First-principles data

Calculations on the lanthanum copper silicide LaCuSi in P63/mmc, hexagonal with PBEsol yield a density of 6.159 g/cm^3, an average nearest-neighbor distance of 2.665 Å, a lattice parameter a of 4.179 Å, a c of 8.220 Å and a mean bond length between the Cu site and its 3 nearest neighbours of 2.413 Å. Experiment gives it a = 4.265, c = 8.154 Å (diffraction).
Calculations on the sodium oxide NaO in Immm, orthorhombic with PBEsol yield a density of 2.467 g/cm^3, an average nearest-neighbor distance of 1.930 Å, a lattice parameter a of 3.572 Å, a length of lattice vector b of 4.846 Å, a c of 6.064 Å and a mean bond length between the Na site and its 6 nearest neighbours of 2.370 Å. Measurements on NaO (hexagonal, P-62m) find a density of 2.6 g/cm³.
With PBEsol, we obtain for TaWCu2 in Pm a density of 14.58 g/cm^3, an average nearest-neighbor distance of 2.518 Å, a lattice parameter a of 2.588 Å, a length of lattice vector b of 4.203 Å, a c of 5.307 Å and a β (conventional cell) of 103.9 °.
With r2SCAN, we obtain for the rubidium lithium hydride Rb4LiH5 in R-3m, rhombohedral a density of 2.558 g/cm^3, an average nearest-neighbor distance of 2.814 Å, a lattice parameter a of 3.985 Å, a c of 50.12 Å and a mean bond length between the Li site and its 6 nearest neighbours of 2.565 Å.